DFT results

O5Ta2 (Pmmn) by PBEsol -> theoretical direct band gap 2.695 eV; vs experimental value: O5Ta2 (Amm2): band gap 4.0 eV (powder, diffuse reflectance)
CoNiPt (Imm2), under biaxial strain of +2% in the (001) plane by MACE-MPA-0 (machine-learned potential) -> total energy per atom referenced to zero strain 11.93 meV per atom, average in-plane stress (σ_xx + σ_yy)/2 (tensile > 0) 7.303 GPa
Ba2LaNbO6 (Fm-3m) by HSEsol -> theoretical VBM–CBM gap 4.52 eV
CrN2V (Pmm2), at the lattice parameters of NbCrN2 by PBEsol -> average nearest-neighbour interatomic distance 2.115 Å, mean V-site bond distance (CN = 6) 2.117 Å
Mg4GeSiO8 (P3m1) by rigid-ion Morse (force field) -> min. optical phonon freq. at Γ (imag. as negative) 86.64 cm⁻¹
CdGe2SnO5 (P3m1), on the lattice of ZnGe2SnO5 by optB88-vdW -> density of electronic states g(E) within roughly 0.2 eV on either side of the Fermi level 0.125 states/eV per atom
LiNbS3 (R3c), under biaxial strain of -1.5% in the (0001) plane by PBE -> volume 19.3 A^3/atom
Zn4Se3Te (Cm), +2% uniaxial strain along [010] by LDA -> total energy per atom referenced to zero strain 2.287 meV per atom, applied uniaxial stress (σ > 0 for tension) 1.573 GPa